First-principles data

crystal	symmetry	system	method	remark	calculated band gap [eV]	observed
Cd5HgS3Te3	#8	under biaxial strain of -1.6% in the (001) plane	HSE06	-	1.06	-
Ca2TiO3F2	#129	-	PBEsol	-	2.33	-
IrCo2	P-3m1	+1.6% biaxial strain in the (0001) plane	LDA	-	0.00	-
Eu2H3I	#164	-	M06-SX	-	1.62	-
ordered SnSe0.5Te0.5	#8	using the Pb2SeTe cell parameters	HSE06	-	0.91	-
B2PAs	#160	-	HSE06	-	1.77	-
Sr2ZrTiO6	#123	using the Ba2ZrTiO6 cell parameters	PBEsol	-	1.69	-
CaMgGe	#189	-	PBE0	doubtful: the run may have ended in a false, metastable or unconverged electronic or spin state	0.26	-
BeCd4S5	#82	-	vdW-DF3-opt1	-	1.41	-
C18H4F4N4S4	#2	-	HSE06+D3	-	2.02	-
Ca3MgW4O16	#5	-	PBEsol	-	3.40	-
C10H10O2S2	C2/c	-0.75% biaxial strain in the (010) plane	HSE06+D3	-	4.70	-
C4H5NO4Se	#2	uniaxially strained by +0.8% along [010]	HSE06+D3(BJ)	-	4.74	-
AuH4WNTe4	#82	-	HSE06+D3	-	0.99	-
Hf2ZrNi4P4	#121	-	HSE06	-	0.00	-
La2MnZnAs2S2	P-4m2	-	HSE06	-	0.78	-
Rh2AgGe	#221	-	BLYP	-	0.00	-
Ir5Ni3	#119	-	HISS+SOC	-	0.00	-
InWN3	#26	-	PBEsol	doubtful	0.88	-
1T-HfS2	P-3m1	+1% uniaxial strain along [0001]	HSE12	-	2.24	unstrained HfS2 (P-3m1): band gap 1.96 eV (indirect)
Li3SeH	Pm-3m	-	GLLB-SC	-	6.10	-
SnPt4SSe9	#156	-	HSE06	-	0.00	-
Sb2B2P3As	#156	using the Al2B2P3As cell parameters	r2SCAN	-	0.00	-
YAB (YAl3B4O12)	R32	at 16 GPa	HSE12s	-	7.95	YAl3B4O12 (R32) at ambient pressure: optical gap 7.29 eV (vacuum-ultraviolet transmission cutoff)
perfluoromethane (CF4)	#36	-	HSE06+D3	-	11.73	-
Cs2BiSbO4	#5	-	evGW0@PBEsol	-	3.86	-
AuInGeSe2S2	#5	uniaxially strained by +1.6% along [100]	BLYP	-	0.73	-
P2-NaCoO2	P63/mmc	+1.5% shear strain between [1-100] and [0001]	B3PW91	-	4.04	-
CuFeBr2I2	#1	+2% (010) biaxial strain, out-of-plane dimension fixed	r2SCAN	-	0.84	-
CdZnGe2As4	#82	-	TPSSh	-	0.57	-
Ni2Ag2In5Bi	#156	under biaxial strain of +3% in the (0001) plane	r2SCAN	-	0.00	-
PtPd5As	P4/mmm	+0.75% biaxial strain in the (001) plane	PBEsol	-	0.00	-